Calculated properties

Calculations on a neutral P vacancy in In2PSb (R3m) (28-atom cell) with DFT (r2SCAN) yield an electronic density of states near the Fermi level (within about 0.4 eV) of 0.233 states/eV per atom.

With HSE06@PBE, we obtain for the chalcopyrite cadmium tin diphosphide (110) surface (No. 122) (d<sub>slab</sub> = 8.3 Å) a calculated minimum direct band gap of 1.739 eV. Measurements on bulk CdSnP2 (I-42d) find a band gap of 1.17 eV.

With MACE-MPA-0+D3(BJ) (machine-learned potential), we obtain for a 2D sheet of monoclinic ordered SnS<sub>1.75</sub>Se<sub>0.25</sub> (No. 8) (1 ML) a cleaving energy of 0.4 J m-2.

With vdW-DF-cx, we obtain for a 2D sheet of monoclinic PtSSe (No. 11) (1 ML) an ionization potential (IP) of 6.0 eV.

With HSEsol, we obtain for a 2D sheet of orthorhombic ordered Sn<sub>0.5</sub>Ge<sub>0.5</sub>Se (No. 26) (number of layers: 2) (remark: doubtful) an ionization potential (IP) of 5.3 eV.

With LDA (VWN), we obtain for cubic ZnSn<sub>3</sub>Te<sub>4</sub> (No. 221) a calculated band-gap energy of 0.0 eV.

With PBE+D3, we obtain for Bi4S4BrCl3 (Pm) a directional harmonic mean hole mass ⟨1/m<sub>h</sub>*⟩⁻¹ of 0.722 m0.

Calculations on the fcc cobalt metal (110) surface (d<sub>slab</sub> = 6.2 Å) with r²SCAN+rVV10 yield an electronic density of states near the Fermi level (within about 0.2 eV) of 0.942 states/eV per atom, an electron spin polarization in an energy window around E<sub>F</sub> of -71.93 % and a max. atomic spin moment m<sub>s</sub> of 2.064 μ_B.

With PBE+D3, we obtain for the (10-10) surface of 4H-SiC (P63mc) (10.7 Å film, hydrogen-capped) a calculated minimum direct band gap of 2.568 eV. As measured, bulk SiC (cubic, F-43m) has a smallest direct gap of 6.0 eV (300 K).

Calculations on a niobium dopant on a titanium site (next to 4 Ge and 6 Si) in orthorhombic TiSiGe (No. 22) (8.33% Nb substitution) with DFT-PBE yield a lattice parameter along the a axis of 4.939 Å, a cell length b of 8.464 Å, a lattice constant c of 8.713 Å, a mean dopant-site bond length (CN = 10) of 2.759 Å and a relative change in mean atomic volume of 0.214 %.

With SevenNet-l3i5 (machine-learned potential), we obtain for the WC-type niobium(III) nitride (11-20) surface (d<sub>slab</sub> = 4.4 Å) an E<sub>surf</sub> of 2.8 J m-2.

Calculations on cubic BaSrNiWO<sub>6</sub> (No. 216) with DFT-PBE yield an E<sub>f</sub> of -2.4 eV per atom.